crystal  symmetry  method  result  observed
cubic SnO  P2$_{1}$3, no. 198  HSE06  atomic volume 18.2 A^3/atom  SnO (P4/nmm): volume = 17.48 Å³/atom (diffraction)
orthorhombic ZnC$_{2}$N$_{4}$H$_{2}$  Pnnm, no. 58  r2SCAN+rVV10  ρ$_{calc}$ 2.64 g/cc; ΔE vs. competing phases 144 meV per atom; cohesion energy 4.61 eV/atom  -
hexagonal SiAs  P6$_{3}$/mmc, no. 194  r2SCAN+rVV10  largest principal effective mass of holes 1.061 m_0; energy separation between the highest and second-highest valence bands at the VBM k-point 1.00 eV; larger of the average electron and hole effective masses 0.36 m_0; contrast between the preferred directions of electrons and holes 12.7  -
ZrAu2Cd  Fm-3m  anisotropic Eliashberg theory in PBEsol  critical temperature within the anisotropic Migdal–Eliashberg formalism 0.5 K  -
hexagonal Sr$_{7}$NiGe  P$\bar{6}$m2, no. 187  r2SCAN  net magnetization 0.10 μB per atom  -
trigonal Be$_{10}$P$_{2}$Se$_{7}$  P3m1, no. 156  r2SCAN+rVV10  ρ$_{calc}$ 3.84 g/cc; ΔE vs. competing phases 17 meV per atom; cohesion energy 4.18 eV/atom  -
RhSi  Pm-3m  r2SCAN, for the best-conducting or the mean polarisation  lowest plasmon energy for the most conductive or the average polarisation 21.68 eV  -
Cu2P2SeS  P21  HSE06  calculated bandgap energy 1.51 eV  -
tetragonal CaPd$_{2}$As$_{2}$  I4/mmm, no. 139  PBEsol, at 300 K with vibrations  PBEsol volume at 300 K including vibrational effects 18.85 A^3/atom  -
Cs4Te2Cl3  I4/mmm  r2SCAN+rVV10, for the best-conducting or the mean polarisation  ħω at interband Im ε = 1 (best-conducting or mean polarization) 0.39 eV; lowest plasmon energy for the most conductive or the average polarisation 2.77 eV  -
tetragonal NaGaSi$_{2}$N$_{4}$  I$\bar{4}$, no. 82  HSE06  calculated bandgap energy 4.15 eV  -
cubic Ba$_{2}$PtH$_{6}$  Fm$\bar{3}$m, no. 225  r2SCAN  atomic volume 14.9 A^3/atom  -
zircon-type CeSiO$_{4}$  -  Boltzmann equation in r2SCAN  Tr(κ$_{L}$)/3 (r2SCAN, T = 300 K) 11.15 W m-1 K-1  -
hexagonal LaPd$_{7}$B$_{2}$  P$\bar{6}$m2, no. 187  a learned potential, which relaxed it where DFT didn't  volume after relaxation with a machine-learning potential only 17.83 A^3/atom; ΔE$_{f}$ (MLIP-only relaxation) -0.242 eV/atom; energy above hull after MLIP-only relaxation 282 meV per atom  -
K2LaYO4  C2/m  r2SCAN  atomic volume 17.3 A^3/atom  -
rhombohedral NaPbF$_{3}$  R3c, no. 161  at 0 K, r2SCAN  max. clamped EO coefficient r$_{ij}$ 9.83 pm/V; maximum clamped n³r/ε (ε along the applied field) 3.15 pm/V; constant-strain EO figure of merit n³r in the most favorable direction 43.9 pm/V  -
NaMg2RhPd2  P4/mmm  r2SCAN  electrical resistivity at 300 K 3.8 μΩ·cm  -
tetragonal BiCdO$_{2}$I  I4mm, no. 107  r2SCAN+rVV10  net magnetization 0.00 μB per atom  -
monoclinic CsBiO$_{2}$  C2/c, no. 15  G₀W₀@r2SCAN (with r2SCAN's spin-orbit coupling added)  calculated min. direct gap (G0W0, incl. SOC) 3.90 eV; calculated ΔE$_{g}$ (direct minus fundamental, SOC-corrected G0W0) 0.00 eV  -
hexagonal LiMoB$_{4}$  P6/mmm, no. 191  PBEsol, harmonic  lowest zone-centre optic phonon wavenumber calculated with PBEsol (negative when imaginary) 250 1/cm; highest zone-centre vibrational frequency in PBEsol neglecting LO–TO splitting 904 1/cm; PBEsol-calculated frequency of the lowest-lying cell-doubling phonon (negative for an unstable mode) 56 1/cm; GGA-PBEsol frequency of the leading phonon instability (negative, 0 if absent) 0 1/cm; upper edge of the PBEsol phonon spectrum 928 1/cm; centroid of the PBEsol phonon density of states 501 1/cm  -
hexagonal KZnSb  P6$_{3}$/mmc, no. 194  r2SCAN  frequency of the highest optical mode at q = 0 neglecting LO–TO splitting 208 1/cm; ν (strongest Raman line) 208 1/cm; scattering efficiency S of the strongest band at Raman shifts above 50 cm⁻¹ 7908.7 10⁻⁹ per cm and steradian; differential Raman cross-section per unit volume summed over all non-LO lines above 50 cm⁻¹ 7908.7 10⁻⁹ per cm and steradian; area of the dominant Raman line normalised to that of the whole spectrum 100 %  -
orthorhombic CeZr$_{2}$O$_{6}$  Pca2$_{1}$, no. 29  PBEsol, for one domain at 0 K  magnitude of the longitudinal piezoelectric coefficient d$_{33}$ along c 2.3 pC/N  -
tetragonal BaMg$_{2}$Cd$_{2}$  P4/nmm, no. 129  r2SCAN, for the best-conducting or the mean polarisation  lowest plasmon energy for the most conductive or the average polarisation 8.68 eV  -
orthorhombic SrCaPt  Pnma, no. 62  r2SCAN  net magnetization 0.00 μB per atom  -
orthorhombic SrNbO$_{2}$N  Ima2, no. 46  r2SCAN  average electron effective mass 0.33 m_0  -
Cs3LuSc2O6  Pna21  r2SCAN  formation enthalpy -2.89 eV/atom  -
orthorhombic UV$_{2}$O$_{8}$  Pban, no. 50  r2SCAN  electronic part of the relative permittivity (ε$_{el}$) 6.46  -
cubic perovskite NaTaO$_{3}$  -  rev-vdW-DF2  formation enthalpy -2.77 eV/atom  NaTaO3 (orthorhombic perovskite, Pnma): formation enthalpy = -1378 kJ/mol (powder, 298 K, oxide melt solution calorimetry with thermochemical cycle)
tetragonal OsRhIr$_{2}$Al$_{4}$  P4/mmm, no. 123  PBE  formation enthalpy -0.87 eV/atom  -
trigonal CsCaAuHg$_{3}$  P3m1, no. 156  r2SCAN  electrical resistivity at 300 K 49.9 μΩ·cm  -
monoclinic BeGeO$_{3}$  Cc, no. 9  HSE06  calculated bandgap energy 5.65 eV  -
cubic BaAgCoF$_{6}$  F$\bar{4}$3m, no. 216  r2SCAN+U  formation enthalpy -2.64 eV/atom  -